Computed values

Ta12Mn12C5 [F-43m], no spin by DFT-r2SCAN → mean atomic volume 12.7 Å³/atom
LiCd2GaTe4 [I-42m] by DFT-HSE06 → mean atomic volume 32.7 Å³/atom
ordered AlAs0.5P0.5 [I-42d] by DFT-r2SCAN → mean atomic volume 21.7 Å³/atom
Rh2Pd3Bi4 [I4/mmm] by r²SCAN+rVV10 → mean atomic volume 20.6 Å³/atom
NaInS2 [R-3m] by DFT-HSE06 → mean atomic volume 21.0 Å³/atom [measured: volume = 20.76 Å³/atom (diffraction)]
Tl2UO6 [P321] by r²SCAN+rVV10 → mean atomic volume 14.4 Å³/atom
Hg4Po3Te [P3_121] by r²SCAN+rVV10 → mean atomic volume 32.4 Å³/atom
PtHfTeSe6 [Pm] by r²SCAN+rVV10 → mean atomic volume 25.1 Å³/atom
HfNiAs2 [P6_3/mmc] by r²SCAN+rVV10 → mean atomic volume 16.5 Å³/atom
CaAs2Se4 [P2_1/c] by DFT-r2SCAN → mean atomic volume 29.7 Å³/atom
LaCu3AlTc3O12 [P21/m] by r²SCAN+U → mean atomic volume 10.4 Å³/atom
Ag3PtSbTe4 [Pbca] by r²SCAN+rVV10 → mean atomic volume 24.7 Å³/atom
VMn5C2 [P21/m] by DFT-r2SCAN → mean atomic volume 10.5 Å³/atom
Sr3NiO5 [Pnma] by r²SCAN+U → mean atomic volume 14.3 Å³/atom
Sr3SnOSe4 [Cmc2_1], without spin polarization by DFT-r2SCAN → mean atomic volume 27.2 Å³/atom
Ta3Bi5 [P4/mmm] by r²SCAN+rVV10 → mean atomic volume 28.0 Å³/atom